Crystal & Space group & Case & experiment & Theory & Remark & Result \\
\hline
Pb5S3Te2 & R-3m & - & - & GGA-PBEsol & - & theoretical minimum direct band gap 0.381 eV \\
anatase-type ZrO$_{2}$ & - & (110) slab, slab thickness = 5.6 Å & bulk ZrO2 (P21/c): band gap 5.5 eV & HSE06@PBE & - & theoretical electronic band gap 5.82 eV \\
PdBa$_{2}$O$_{3}$ & Immm & (010) slab, slab thickness = 4.1 Å & - & GGA-PBE & - & theoretical electronic band gap 0.71 eV \\
Mg3ZnO4 & P4/mmm & - & - & r²SCAN+D4 & - & volume 9.3 Å^3/atom \\
Cd$_{6}$Se$_{5}$Te & R3 & neutral $\mathrm{Te_{i}}$ defect, 24-atom cell, μ$_{i}$ = μ$_{i}$(pure element) & - & SevenNet-l3i5+D3(BJ) (machine-learned potential) & - & E$_{f}$ 1.37 eV \\
CsCl-type PdAl & - & (110) slab, slab thickness = 10.8 Å & - & MEAM (force field) & - & specific surface energy 1.47 J/m2 \\
C14 TaCo2 & P63/mmc & (10-10) surface, 4.1 Å film & - & PET-OMat-S (machine-learned potential) & - & specific surface energy 2.69 J/m2 \\
TiO$_{2}$(B) & - & (100) slab, slab thickness = 11.7 Å & TiO2 (rutile, P42/mnm): electron affinity 4 eV (single crystal, vacuum-reduced n-type, derived using Au work function 4.9 eV, Au Schottky barrier height) & GGA-PBEsol & - & CBM depth below vacuum 4.73 eV \\
Zn2PBr & P3m1 & sheet, 4 layers & - & PBE+D3(BJ) & - & cleavage energy E$_{cl}$ 0.33 J/m2 \\
ordered Sn$_{0.5}$Si$_{0.5}$C & P6$_{3}$mc & - & - & PET-OMat-S (machine-learned potential) & - & volume 13.4 Å^3/atom \\
Cu2ZrWO6 & R-3 & - & - & PET-OMAD-S (machine-learned potential) & - & single-crystal elastic constant C44 71.70 GPa; isotropic Poisson ratio (VRH) 0.346; isotropic aggregate V$_{P}$ 6.382 km s⁻¹; transverse elastic wave velocity in the polycrystal 3.100 km s⁻¹; Debye temperature from elastic wave velocities 464.9 K \\
TiRu2Al & P4/mmm & Ag substituting for Ru, 25% Ag & - & optB88-vdW & - & DOS within ~0.4 eV of E$_{F}$ 0.391 states/eV per atom \\
CoLiCs$_{2}$F$_{6}$ & R$\bar{3}$m & - & - & PBE0 & - & maximum local spin moment 3.277 μB \\
SnPb$_{2}$S$_{2}$Se & Cm & (010) slab, slab thickness = 6.4 Å & - & r²SCAN & - & VBM depth below vacuum 4.59 eV \\
ReMoSe$_{4}$ & Cm & - & - & PBE+D3(BJ) & - & a-axis lattice constant 12.93 Å; unit-cell parameter b 3.233 Å; c 5.686 Å; ρ$_{calc}$ 8.458 g/cc; ⟨d$_{NN}$⟩ 2.513 Å; interaxial angle β in the conventional cell 98.76 degrees \\
WMo3S5Se3 & Pm & Re substituting for Mo (next to 5 S and 1 Se), 1 in 6 & - & GFN1-xTB (tight binding) & doubtful: it relaxed to a cell whose proportions differ from the given one's by over 8% & theoretical width of the largest electronic gap close to E$_{F}$ 0.722 eV; theoretical HOMO-LUMO energy gap ΔE$_{HL}$ 0.000 eV \\
In2PAs & I-42d & - & - & MACE-MPA-0 (machine-learned potential) & - & lowest optical phonon frequency at Γ (imaginary shown as negative) 63.76 cm-1 \\
PbTl & R$\bar{3}$m & (11$\bar{2}$0) slab, slab thickness = 5.1 Å & - & AM05 & - & electron work function 3.65 eV \\
TaZrC$_{2}$ & P4/mmm & (110) slab, slab thickness = 9.2 Å & - & GGA-PBEsol & doubtful: it includes the strain energy of another functional's geometry & specific surface energy 1.69 J/m2 \\
Ti$_{4}$ZrHfN$_{6}$ & C2/m & (100) slab, slab thickness = 4.6 Å & - & r²SCAN & doubtful: it includes the strain energy of another functional's geometry & specific surface energy 3.15 J/m2 \\
GaAs & - & (110) slab, slab thickness = 22.0 Å & electron affinity 4.07 eV (single crystal, (110) face, photoelectric threshold minus gap) & SCAN & - & CBM depth below vacuum 4.08 eV \\
cubic SnSrO$_{3}$ & - & $\mathrm{Hf_{Sn}}$ defect, 1 in every 8 substituted & - & GGA-PBE & - & energy of substitution -6.29 eV \\
chalcopyrite MgSiP$_{2}$ & - & (110) slab, slab thickness = 16.2 Å & - & GGA-PBE & - & specific surface energy 0.78 J/m2 \\
B2 RhFe & - & (110) slab, slab thickness = 12.8 Å & - & GGA-PBE & - & spin polarization near the Fermi level -73.03 %; maximum local spin moment 3.285 μB \\